Simulation summary

In2Al6SnSb7 in Imm2 (middle pair) was studied in r²SCAN, where its calculated ε(lowest unoccupied) − ε(highest occupied) equals 0.000 eV.
Within HSE06, a Cl dopant on a Te site (next to 3 As and 3 Sn) in Sn2As2Te5 in P-3m1 (substitution level 1/20) is found to have a calculated ε(lowest unoccupied) − ε(highest occupied) of 0.000 eV.
Within BLYP, Sb substituting for Sn in PbCdSn2Te4 in P-1 (1 in 8) is found to have a calculated ε(lowest unoccupied) − ε(highest occupied) of 0.000 eV.
Within HSE06, a neutral vacant Si site (site 2 of 3) in ordered Sn0.1Si0.9 in I-4 (supercell of 30 atoms) is found to have a calculated ε(lowest unoccupied) − ε(highest occupied) of 0.000 eV.
MnSn4Te5 in I4 was studied in HISS (remark: not the ground state), where its calculated ε(lowest unoccupied) − ε(highest occupied) equals 0.136 eV and its largest local magnetic moment (spin contribution) equals 4.677 μB.
In3Ga3PSb5 in Pm was studied in optB88-vdW (remark: doubtful: the k-points may have missed a band edge, or a crossing of bands), where its calculated ε(lowest unoccupied) − ε(highest occupied) equals 0.083 eV.
An In dopant on a Ge site (site 4 of 6) in SnGe11 in C2 (substitution level 1/22) was studied in r²SCAN, where its calculated ε(lowest unoccupied) − ε(highest occupied) equals 0.000 eV.
Within HISS, Cu2SO5 in C2/m is found to have a calculated ε(lowest unoccupied) − ε(highest occupied) of 4.181 eV and a largest local magnetic moment (spin contribution) of 0.800 μB. Experiment gives it an ordered moment of 0.86 μB (monoclinic dolerophanite, for Cu, 1.5 K, neutron powder diffraction).
Within evGW@r2SCAN, a neutral N interstitial in H2HgNCl in Pmma (40-atom cell) is found to have a calculated ε(lowest unoccupied) − ε(highest occupied) of 3.628 eV.
A Ga dopant on a Si site in reidite (ZrSiO4) (substitution level 1/10) was studied in DSH, where its calculated ε(lowest unoccupied) − ε(highest occupied) equals 0.000 eV, its total magnetic moment per cell equals 1 μB and its largest local magnetic moment (spin contribution) equals 0.134 μB.
Within HSE06, an Ir dopant on a Sr site in SrCu2O2 in I41/amd (25% Ir-doped) is found to have a calculated ε(lowest unoccupied) − ε(highest occupied) of 0.000 eV, a total magnetic moment per cell of 3 μB and a largest local magnetic moment (spin contribution) of 1.667 μB.
A Cd dopant on an Y site in M'-YTaO4 in P2/c (substitution level 1/4) was studied in DD-r2SCANH, where its calculated ε(lowest unoccupied) − ε(highest occupied) equals 0.000 eV, its total magnetic moment per cell equals 1 μB and its largest local magnetic moment (spin contribution) equals 0.332 μB.
A Bi dopant on a Se site in fischesserite Ag3AuSe2 (12.5% Bi-doped) was studied in HSE06, where its calculated ε(lowest unoccupied) − ε(highest occupied) equals 0.000 eV.
Within r2SCAN+rVV10, Ni substituting for Ag in AgCuCdGeSe4 in I-4 (1 in 4) is found to have a calculated ε(lowest unoccupied) − ε(highest occupied) of 0.000 eV.
chalcopyrite AgInS2 in I-42d was studied in LDA, where its calculated ε(lowest unoccupied) − ε(highest occupied) equals 0.137 eV.
Within HISS, Ga substituting for V in NbVO5 in Pnma (1 in 4) is found to have a calculated ε(lowest unoccupied) − ε(highest occupied) of 0.000 eV and a largest local magnetic moment (spin contribution) of 0.605 μB.
A neutral vacant Pt site in PtTe2 in Pa-3 (supercell of 24 atoms) was studied in PBE0, where its calculated ε(lowest unoccupied) − ε(highest occupied) equals 0.000 eV.
A N dopant on a P site (next to 4 Ga) in Ga5AlP4Sb2 in Pmm2 (substitution level 1/8) was studied in DD-RSH-CAM (remark: doubtful), where its calculated ε(lowest unoccupied) − ε(highest occupied) equals 0.124 eV.
A neutral vacant Pd site in Rb2PdF3Br in Amm2 (supercell of 28 atoms) was studied in DD-r2SCANH, where its calculated ε(lowest unoccupied) − ε(highest occupied) equals 2.383 eV, its total magnetic moment per cell equals 2 μB and its largest local magnetic moment (spin contribution) equals 0.568 μB.
An In dopant on a Ge site in stannite Cu2ZnGeTe4 (substitution level 1/4) was studied in BEEF-vdW, where its calculated ε(lowest unoccupied) − ε(highest occupied) equals 0.000 eV.
Within r2SCAN+D3(BJ)-ATM, an As dopant on a S site (next to 3 Cd and 1 Zn) in ordered Cd0.875Zn0.125S0.25Se0.75 in Pm (substitution level 1/4) is found to have a calculated ε(lowest unoccupied) − ε(highest occupied) of 0.000 eV.
Within HSE06, a neutral As-on-In antisite in In2GaBAs4 in Pmm2 (32-atom cell) is found to have a calculated ε(lowest unoccupied) − ε(highest occupied) of 0.000 eV.
A neutral Pb-on-Se antisite defect (next to 2 Pb and 4 Sn) in PbSn4Se5 in C2/m (supercell of 30 atoms) was studied in HSE03, where its calculated ε(lowest unoccupied) − ε(highest occupied) equals 0.000 eV.
Within DD-r2SCANH, a Pd dopant on a Ge site in wurtzite-derived MgGeN2 (substitution level 1/8) is found to have a calculated ε(lowest unoccupied) − ε(highest occupied) of 1.972 eV, a total magnetic moment per cell of 2 μB and a largest local magnetic moment (spin contribution) of 0.813 μB.